First-principles data

Q: What does revTPSS give for cotunnite (PbCl2) (Pnma)?
A: The theoretical lowest direct bandgap is 4.08 eV.
In the lab, it shows a band gap of 4.86 eV (probably a direct gap, at an unstated temperature, from optical spectra, on microcrystals embedded in NaCl).

Task: estimate the revTPSS result for L10 iron platinum (P4/mmm, No. 123).
Answer: spin magnetic moment μ_S on the iron atom 2.99 μ_B and spin magnetic moment μ_S on the platinum atom 0.37 μ_B
Experimentally, it has an ordered moment of 2.8 μB (for Fe, by neutron diffraction, on a bulk sample).

Task: estimate the HSEsol result for LiSAF (LiSrAlF6) (P-31c, No. 163).
Answer: theoretical lowest direct bandgap 9.80 eV
Measurements on it find an optical gap of 10.4 eV (optical absorption edge).

Task: estimate the r2SCAN result for Y3Ga5O12 (Ia-3d).
Answer: E_f -2.82 eV/atom

Task: estimate the LDA result for full-Heusler Co2GaV.
Answer: V/N 11.1 Å³ per atom
In experiments on it, the volume is 12.08 Å³/atom (diffraction).

Q: What does HSE06 give for chalcopyrite AgFeSe2?
A: The theoretical energy band gap is 1.71 eV.
Measurements on it find a band gap of 0.23 eV (chalcopyrite).

Q: What does vdW-DF2 give for orthorhombic gadolinium scandate (remark: in its own antiferromagnetic order)?
A: The net magnetic moment μ is 0.00 μB per atom.

Q: What does LC-ωPBE give for Gd(NO3)(OH)2 (P21) (on the r2SCAN+rVV10 structure)?
A: The theoretical energy band gap is 11.37 eV.

Task: estimate the revPBE result for cadmium silicon phosphide (CdSiP2) (I-42d, No. 122).
Answer: incompressibility 70 GPa
Measurements on it find a bulk modulus of 97 GPa (chalcopyrite).

Task: estimate the HSE06, corrected for spin-orbit coupling result for KS4SiYb (P2_1, No. 4).
Answer: theoretical energy band gap 2.12 eV
In experiments on KS4SiYb (monoclinic), the band gap is 2.34 eV (single crystal).

Q: What does LDA give for cubic GeTe (Fm-3m)?
A: The theoretical lowest direct bandgap is 0.16 eV.

Task: estimate the CAM-B3LYP result for S11Ta2Tl4 (P-1, No. 2) (on the r2SCAN+rVV10 structure).
Answer: theoretical energy band gap 4.84 eV

Q: What does r2SCAN0 give for cubic trivanadium silicide?
A: The spin magnetic moment μ_S on the vanadium atom is 0.15 μ_B.

Q: What does PET-MAD (a learned potential that was trained on r2SCAN), at its own relaxed structure and not DFT's give for lanthanum tetraboride (LaB4) (P4/mbm, No. 127)?
A: The E_f is -0.62 eV/atom.

Q: What does HSE06 give for marcasite iron ditelluride (Pnnm, No. 58)?
A: The spin magnetic moment μ_S on the iron atom is 0.00 μ_B.

Task: estimate the vdW-DF2 result for monoclinic CuMnO2.
Answer: incompressibility 93 GPa
In the lab, it shows a bulk modulus of 116 GPa (monoclinic distorted delafossite, powder, synchrotron XRD in diamond anvil cell).

Q: What does B3LYP give for D03 triiron aluminide?
A: The a-axis lattice constant is 5.901 angstrom.
Experimentally, it has a = 5.78 Å (face-centred cubic).

Task: estimate the r2SCAN+D3 result for wurtzite aluminum nitride.
Answer: theoretical lowest direct bandgap 4.96 eV
Experimentally, it has a band gap of 6.2 eV (2H, 300 K).

Task: estimate the r2SCAN0 result for half-Heusler NiSbTi.
Answer: V/N 17.4 Å³ per atom
When it is measured, the volume is 16.92 Å³/atom (diffraction).

Q: What does r2SCAN give for B6O (R-3m)?
A: The cohesive energy (E_c) is 6.47 eV/atom.

Q: What does B3LYP give for Tl-2212 (Tl2Ba2CaCu2O8) (I4/mmm, No. 139)?
A: The E_f is -1.63 eV/atom.

Task: estimate the PBE0 result for BiCsGeS4 (P2_1/c, No. 14) (on the r2SCAN+rVV10 structure).
Answer: theoretical lowest direct bandgap 3.44 eV

Task: estimate the PBE result for Ba2BiFeS5 (Pnma, No. 62).
Answer: E_f -1.20 eV/atom

Task: estimate the HSEsol result for S4Tm2Zn (Pnma, No. 62).
Answer: E_f -1.94 eV/atom